Calculated properties

crystal; space group; method; estimated E_em (Ce³⁺, 5d→4f) [eV]
TlCaI3; Pnma; an estimate of Ce³⁺'s light (PBEsol ΔSCF and a learned potential's force constants, scaled to measurement); 3.06